DFT results

| formula | symmetry | system | lab value | functional | remark | mean electron mass [electron masses] |
|---|---|---|---|---|---|---|
| Bi₂O₂Se | I4/mmm | +2.25% (001) biaxial strain | unstrained Bi2O2Se (I4/mmm): electron mass 0.37 m_e (along c) | r²SCAN | - | 0.17 |
| CsRb₃F₄ | Pm3̄m | - | - | GGA-PBEsol | - | 0.45 |
| MgInAlO4 | R3m | - | - | RPBE | - | 0.30 |
| Zn2STe | P3m1 | at 2 GPa | - | r²SCAN | - | 0.19 |
| zinc-blende InP | F4̄3m | uniaxial strain ε = +2.4% along [111] | unstrained InP (zincblende, F-43m): electron mass 0.077 m_e (300 K) | GGA-PBE | - | 0.03 |
| zinc-blende SiC | - | uniaxial strain ε = -2% along [001] | unstrained SiC (zincblende, F-43m): electron mass 0.31 m_e | TPSS | doubtful: the result may have an error that comes from the set-up or the analysis | 0.30 |
| LiPN₂ | I4̄2d | - | - | GGA-PBEsol | - | 0.44 |
| AlBN2 | P3m1 | -0.75% uniaxial strain along [1-100] | - | GGA-PBEsol | - | 0.49 |
| antifluorite Li2Te | Fm-3m | -1.2% uniaxial strain along [111] | - | GGA-PBEsol | - | 0.34 |
| wurtzite BN | - | +1.6% biaxial strain in (112̄0), no Poisson relaxation | - | GGA-PBE | - | 0.41 |
| ZnSiN2 | R-3m | +1.6% biaxial strain in the (0001) plane | - | GGA-PBEsol | doubtful | 0.43 |
| Y₂ScInN₄ | P4mm | - | - | r²SCAN | - | 0.29 |